Simulation summary

Mn3Co6Ga2Si (#139) (-1% biaxial strain in the (001) plane) was studied in MACE-MPA-0 (machine-learned potential), where its average volume per atom equals 11.5 Å³ per atom.
TiN (on the lattice of ZrN) was studied in PBEsol (remark: without LO-TO splitting), where its highest Γ-point phonon frequency equals 267 cm-1.
InGaAlN3 (P3m1) was studied in PBEsol, where its average electron effective mass equals 0.27 m_0.
Within PBE, GaAlPSb (R3m) (+2% biaxial strain in the (0001) plane, other dimensions held) is found to have a strain energy of 8.764 meV atom⁻¹ and an average in-plane stress (tensile positive) of 2.752 GPa.
Within PBEsol, InP is found to have an average volume per atom of 25.4 Å³ per atom. In the lab, it shows a volume of 25.41 Å³/atom (diffraction).
A nanosheet of HfVS4 (-1.6% uniaxial strain in its plane, at right angles to a shortest lattice vector) was studied in PBE, where its length of lattice vector a equals 3.465 angstrom, its b equals 5.905 angstrom, its mean distance to the closest neighbouring atom equals 2.426 angstrom, its vertical height h between the lowest and highest atoms equals 2.974 angstrom, its shortest Hf–X distance (X in the first shell) equals 2.513 angstrom and its longest Hf–neighbour distance in the first coordination sphere equals 2.517 angstrom.
VW3 (Cmmm) (+0.5% biaxial strain in the (001) plane) was studied in PBE, where its average volume per atom equals 15.6 Å³ per atom.
Within PBEsol, LaScAl2O6 (P21/c) (remark: without LO-TO splitting) is found to have a highest Γ-point phonon frequency of 865 cm-1.